YWN3 (yttrium tungsten nitride) (Pm) (+2.4% equibiaxial strain in (001), other strain components zero) was studied in TASK, where its calculated electronic band gap equals 1.7 eV.

Within r2SCAN meta-GGA, HgZn6Se3Te4 (R3m) is found to have a calculated electronic band gap of 0.2 eV.

Within r2SCAN meta-GGA, the Ca-Pt-Ga-Sn compound CaPtGa2Sn (Fmm2) is found to have a calculated electronic band gap of 0.0 eV.

CdCu2GeTe4 (I-42m) (at the lattice parameters of Cu2CdSnTe4) was studied in HSE06 hybrid DFT, where its calculated electronic band gap equals 0.5 eV.

Within PBE0, Li2MgBr4 (lithium magnesium bromide) (Cmmm) ([100]–[001] shear strain: +0.75%) is found to have a calculated electronic band gap of 6.5 eV.

Within v2-sregTM, SrCa2O3 (strontium calcium oxide) (P-3m1) (at a pressure of 12 GPa) is found to have a calculated electronic band gap of 3.3 eV.

LiFeF6 (lithium iron fluoride) (R-3) ([0001]–[11-20] shear strain: +3.6%) was studied in HSE06 hybrid DFT, where its calculated electronic band gap equals 4.0 eV.

scheelite lutetium niobate (I41/a) was studied in DFT-LDA, where its calculated electronic band gap equals 3.6 eV.

Within DFT-LDA, Mg3Zn4S7 (magnesium zinc sulfide) (R3m) is found to have a calculated electronic band gap of 2.0 eV.

GaPSiS (P3m1) was studied in DFT-LDA, where its calculated electronic band gap equals 0.9 eV.

Within SCAN+rVV10, Mo4S3Se2Te3 (P3m1) is found to have a calculated electronic band gap of 0.2 eV.

Within PBEsol+DMFT, the Rh-Ir-Al compound RhIr4Al5 (P4/mmm) is found to have a calculated electronic band gap of 0.0 eV.

Within HSE12s, cubic perovskite BaMoO3 (Pm-3m) (+1% uniaxial strain along [001]) is found to have a calculated electronic band gap of 0.0 eV.

ZnLiNaSeS (Cm) was studied in evGW0@r2SCAN, where its calculated electronic band gap equals 3.4 eV.

WAs2 (tungsten diarsenide) (C2/m) (ε_biax = -1% in the (001) plane) was studied in optB86b-vdW, where its calculated electronic band gap equals 0.0 eV.

Within HSE06@PBE, MgCd2S3 (magnesium cadmium sulfide) (P3m1) (ε_biax = +2.4% in the (0001) plane) is found to have a calculated electronic band gap of 2.5 eV.

Within HSE06 hybrid DFT, ZrOSe (P4/nmm) (at the lattice parameters of ZrOS) is found to have a calculated electronic band gap of 0.9 eV.

Within HSE12s, CaPdF6 (Fm-3m) (on the lattice of SrPdF6) is found to have a calculated electronic band gap of 5.0 eV.

Within DFT (PBEsol), the Sc-Zr-Zn compound Sc4ZrZn (P4/mmm) is found to have a calculated electronic band gap of 0.0 eV.

AuBaSeF (P4/nmm) was studied in HSE06 hybrid DFT, where its calculated electronic band gap equals 1.3 eV.

Within r2SCAN+SOC, the Ti-Ta-Cu compound TiTaCu2 (P-6m2) is found to have a calculated electronic band gap of 0.0 eV.

the Zr-Zn-Al compound Zr2ZnAl (P4/mmm) was studied in HSE06 hybrid DFT, where its calculated electronic band gap equals 0.0 eV.

Within DD-RSH-CAM, CaMg2CdO4 (calcium magnesium cadmium oxide) (Cmmm) (ε_biax = +1.5% in the (001) plane) is found to have a calculated electronic band gap of 5.1 eV.

the Fe-Co-Pt-Ni compound Fe2CoPt6Ni3 (C2/m) was studied in HSE06 hybrid DFT, where its calculated electronic band gap equals 0.0 eV.

Within vdW-DF3-opt1, ZrSiNbN3 (P3m1) is found to have a calculated electronic band gap of 0.0 eV.

Within N12-SX, Sr3SiO (Imma) is found to have a calculated electronic band gap of 0.5 eV. In experiments on Sr3SiO (Pnma), the optical gap is 0.84 eV (from a Tauc plot for a direct gap, at room temperature, by diffuse reflectance, on a pressed powder).

ScSi2 (scandium disilicide) (P6/mmm) (at the lattice parameters of YSi2) was studied in HSE06 hybrid DFT, where its calculated electronic band gap equals 0.0 eV.

LaRh2PtB (lanthanum rhodium platinum boride) (P4/mmm) was studied in SCAN, where its calculated electronic band gap equals 0.0 eV.

FrLuSe2 (francium lutetium selenide) (R-3m) (ε_biax = +0.8% in the (10-10) plane) was studied in HSE06 hybrid DFT, where its calculated electronic band gap equals 2.6 eV.

Within HSE06 hybrid DFT, Ni3InSnSe2 (nickel indium tin selenide) (R-3m) is found to have a calculated electronic band gap of 0.0 eV.

ordered Mg0.5Zn0.5O (R3m) (ε_biax = +2.4% in the (10-10) plane) was studied in HSE06 hybrid DFT, where its calculated electronic band gap equals 3.1 eV. Measurements on Mg0.5Zn0.5O (alloy) find a band gap of 4.5 eV (film).

Within HSE06 hybrid DFT, Ba2AgAuO4 (barium silver gold oxide) (C2/m) ([100]–[001] shear strain: +3.38%) is found to have a calculated electronic band gap of 2.1 eV.